Crystal & Symmetry & Case & Theory & Remark & Result & lab value \\
\hline
TlBiSe2 & R-3m & - & PET-MAD-S 1.6 (machine-learned potential) & - & cell volume per atom 30 Å³ per atom & - \\
InScGaAlS6 & R3 & - & SevenNet-0 (machine-learned potential) & - & C44 23.45 GPa; Poisson's ratio (Hill) 0.352; polycrystalline P-wave velocity 5.464 km/s; aggregate shear-wave velocity VS 2.609 km/s; ΘD (elastic) 322.0 K & - \\
TiSSe & - & sheet & vdW-DF-C09 & doubtful: it includes the strain energy of another functional's geometry & ΔEf -1.3 eV per atom & - \\
CoNi3Si8 & C2/m & +2% uniaxial deformation along [010] & MS2 & - & density of states within about 0.4 eV of the Fermi energy 0.179 states/eV per atom; strain-induced change in total energy 2.185 meV per atom; uniaxial stress σ (positive in tension) 2.733 GPa & - \\
MgZn7O8 & Pm & - & PBE+D3(BJ) & doubtful: it includes the strain energy of another functional's geometry & ΔEf -1.6 eV per atom & - \\
Mo4Ag & Fmmm & - & optB88-vdW & - & density of states within about 0.2 eV of the Fermi energy 0.664 states/eV per atom & - \\
MoSSe & - & sheet, uniaxially strained by +3.6% along a shortest lattice vector, transverse dimensions unchanged & Stillinger-Weber (force field) & - & lowest Γ-point phonon frequency excluding acoustic modes (imaginary reported as negative) 200.0 cm-1 & - \\
cubic V3Si & - & at 4 GPa & DFT-r2SCAN & - & density of states within about 0.2 eV of the Fermi energy 1.431 states/eV per atom & - \\
Gd2O2Se & P-3m1 & - & DFT-PBE & - & net magnetization 2.8 Bohr magnetons per atom & - \\
pyrochlore Y2Mn2O7 & - & - & DFT-PBEsol & - & cell volume per atom 11 Å³ per atom & volume 11.03 Å³/atom (diffraction) \\
Ta2WC3 & C2/m & +2.4% uniaxial deformation along [010] & DFT-PBEsol & - & density of states within about 0.4 eV of the Fermi energy 0.367 states/eV per atom; uniaxial stress σ (positive in tension) 11.05 GPa & - \\
Hf3ZrO8 & P-42m & - & PBE0 & - & computed smallest valence-to-conduction band gap at the same k-point 6.973 eV & - \\